Simulation summary

PET-OMat-S (machine-learned potential) predicts that rhombohedral InGa₂BP₄ in R3m, rhombohedral (-0.5% (0001) biaxial strain) has a volume of 19.6 Å³ per atom.
PET-OMat-S (machine-learned potential) gives rhombohedral KLi₂P in R3m, rhombohedral a volume of 23.9 Å³ per atom.
HSE06 gives orthorhombic BaSrCaFeO₅ in Imm2, orthorhombic (P = 2 GPa) a volume of 13.7 Å³ per atom.
PET-MAD-S 1.6 (machine-learned potential) gives Zr2TiZn in P4/mmm (remark: doubtful: it relaxed to a cell whose proportions differ from the given one's by over 8%) a volume of 19.6 Å³ per atom.
TM predicts that monoclinic Rb₂TlInO₄ in P2/m, monoclinic has a volume of 16.2 Å³ per atom.
PBEsol gives tetragonal HfCoNiIn in I4̄m2, tetragonal a volume of 14.7 Å³ per atom.
PET-OMat-S (machine-learned potential) gives YMoN3 in Ama2 (-0.75% biaxial strain in the (010) plane) a volume of 14.7 Å³ per atom.
HSE06 predicts that tetragonal PdNi₂Cd₃ in P4/mmm, tetragonal has a volume of 15.6 Å³ per atom.
GAM gives BeHgCdTe3 in Imm2 a volume of 33.4 Å³ per atom.
PET-OMat-S (machine-learned potential) gives tetragonal ScPtCd in I4mm, tetragonal a volume of 19.0 Å³ per atom.
LDA gives LaCuZnGa2 in I-4m2 a volume of 17.9 Å³ per atom.
PET-OMat-S+D3(BJ) (machine-learned potential) predicts that monoclinic KLiZnTe₂ in Cm, monoclinic has a volume of 28.3 Å³ per atom.
MACE-MPA-0 (machine-learned potential) gives rhombohedral nickel metasilicate (NiSiO₃) in R3̄, rhombohedral a volume of 9.1 Å³ per atom.
LDA predicts that monoclinic CaGe₂AsP in P2/m, monoclinic has a volume of 20.5 Å³ per atom.
HISS predicts that rhombohedral PtNi in R3̄m, rhombohedral has a volume of 13.6 Å³ per atom.
r2SCAN predicts that trigonal Mg₂CdZn₃O₆ in P3m1, trigonal (-0.8% (101̄0) biaxial strain) has a volume of 10.0 Å³ per atom.
TM predicts that cubic Ni₂AlSi in Fm3̄m, cubic has a volume of 11.1 Å³ per atom.
optB88-vdW gives hexagonal CaAuAs in P6̄m2, hexagonal a volume of 23.0 Å³ per atom.
MS1 gives hexagonal Sr₅Mg in P6̄m2, hexagonal a volume of 52.5 Å³ per atom.
r2SCAN predicts that tetragonal LaPt₅Al₂ in I4/mmm, tetragonal has a volume of 16.6 Å³ per atom.
PBEsol predicts that hexagonal vanadium disilicide (+1% (112̄0) biaxial strain) has a volume of 12.6 Å³ per atom. Measurements on unstrained VSi2 (P6422) find a volume of 12.82 Å³/atom (diffraction).
r2SCAN predicts that cubic ZrRhP in F4̄3m, cubic has a volume of 17.6 Å³ per atom.
PET-OMat-S+D3(BJ) (machine-learned potential) predicts that trigonal CdZn₂O₃ in P3m1, trigonal has a volume of 13.5 Å³ per atom.
GAM predicts that Mg2Cd4SeTe5 in P3m1 has a volume of 36.3 Å³ per atom.
PBEsol gives monoclinic LaAlTe₂ in Pm, monoclinic (uniaxially strained by -2.4% along [001]) a volume of 27.8 Å³ per atom.
PBEsol gives orthorhombic BaCaIrAgN in Imma, orthorhombic (-0.5% (001) biaxial strain) a volume of 21.5 Å³ per atom.
PET-MAD-S 1.6 (machine-learned potential) gives orthorhombic La₂Zn₃Ge in Pmm2, orthorhombic a volume of 23.2 Å³ per atom.
MACE-MPA-0 (machine-learned potential) gives cubic VSi in P2₁3, cubic a volume of 13.3 Å³ per atom.
PET-OMAD-S (machine-learned potential) gives orthorhombic CuAlSTe in I2₁2₁2₁, orthorhombic a volume of 22.1 Å³ per atom.
LDA gives cubic ordered NiGa₀.₅Al₀.₅ in Fm3̄m, cubic a volume of 11.5 Å³ per atom.
r2SCAN predicts that monoclinic In₂HfBr₆ in C2/m, monoclinic has a volume of 33.1 Å³ per atom.
rSCAN gives orthorhombic Ga₅P₃Se₃ in Pmm2, orthorhombic a volume of 22.6 Å³ per atom.